Calculations on Na3Fe2S4 (I222) with r²SCAN yield a total magnetic moment per atom of 0.00 Bohr magnetons per atom.
Calculations on Ag₃CsK₂Sb₂ (R3̄m, No. 166) with HSE06 yield a calculated electronic band gap of 1.58 eV.
With r2SCAN+rVV10, we obtain for Ni₃Tl (I4/mmm, No. 139) a V/N of 14.9 A^3/atom.
With r2SCAN+U, we obtain for MnCrO3(OH) (P21) a total magnetic moment per atom of 0.00 Bohr magnetons per atom.
Calculations on CaWMoO7 (Pma2) with r²SCAN yield a mass per unit volume of 4.51 g/cm³, an energy above the lowest-energy combination of other phases of 87 meV atom⁻¹ and an atomisation energy per atom of 6.05 eV atom⁻¹.
With r2SCANh, we obtain for AlCuMg₂Se₄ (I4̄, No. 82) a ΔHf of -1.15 eV atom⁻¹.
With r²SCAN, we obtain for AsMoRh (Pnma, No. 62) a ΔHf of -0.27 eV atom⁻¹.
Calculations on KAlICl3 (P212121) with r²SCAN yield a V/N of 33.1 A^3/atom.
With r²SCAN, we obtain for CoI₄Rb₂ (P2₁/m, No. 11) a maximum on-site magnetic moment of 2.46 μ_B, a μ0M of 0.00 T and an E(lowest non-FM order) − E(FM) of -2 meV per magnetic atom.
Calculations on FeGa₄N₅ (I4̄m2, No. 119) with r2SCAN+rVV10 yield a total magnetic moment per atom of 0.00 Bohr magnetons per atom.
Calculations on NaNbN2 (P63/mmc) with r2SCAN+rVV10 yield a mass per unit volume of 5.04 g/cm³ and an atomisation energy per atom of 5.40 eV atom⁻¹.
Calculations on BaLi₂O₈P₂Sr (P3̄, No. 147) with r²SCAN yield a ΔHf of -2.93 eV atom⁻¹.
With HSE06, we obtain for GaNaS₂ (I4̄2d, No. 122) a calculated electronic band gap of 3.81 eV.
With HSE06, we obtain for Br₄Cu₃Rb (P2, No. 3) a calculated lowest direct bandgap of 3.16 eV.
With r²SCAN, we obtain for Co₈K₅S₁₀ (P1, No. 1) a mass per unit volume of 3.39 g/cm³ and an atomisation energy per atom of 3.92 eV atom⁻¹.
Calculations on KSnSbI6 (P312) with r2SCAN+rVV10 yield a ΔHf of -0.68 eV atom⁻¹.
Calculations on BiF₆Lu (P312, No. 149) with HSE06 yield a V/N of 25.5 A^3/atom.
With PBE, we obtain for Cl₇Co₂Cr (Cmcm, No. 63) a mass per unit volume of 2.64 g/cm³, an energy above the lowest-energy combination of other phases of 29 meV atom⁻¹ and an atomisation energy per atom of 3.23 eV atom⁻¹.
With r2SCAN+U, we obtain for FeO₈Sb₃ (Amm2, No. 38) (remark: the magnetic order is undecided) a maximum on-site magnetic moment of 3.90 μ_B, a μ0M of 0.02 T, a magnitude of the spin polarization at the Fermi level of 60 % and an E(lowest non-FM order) − E(FM) of -3 meV per magnetic atom.
With r²SCAN, we obtain for CdLi₂MgP₂ (P4̄m2, No. 115) a V/N of 18.4 A^3/atom.
Calculations on Sc3Ni6SiB2 (R-3m) with r²SCAN yield a total magnetic moment per atom of 0.00 Bohr magnetons per atom.
As measured, Lu2O11Te4 (C2/c) has a volume of 13.98 Å³/atom (293 K, diffraction). With r²SCAN, we obtain for Lu₂O₁₁Te₄ (C2/c, No. 15) a V/N of 14.1 A^3/atom.
With PBE+MBD-FI, we obtain for HgCH4 (P21/m) (scheme: MBD-FI, parts: molecules) an equilibrium volume V0 calculated with PBE+MBD-FI of 13.44 A^3/atom and a lattice energy E_latt (PBE+MBD-FI) of 35.6 kJ mol⁻¹.
Calculations on NiPt₂Ta (I4/mmm, No. 139) with r²SCAN yield a total magnetic moment per atom of 0.00 Bohr magnetons per atom.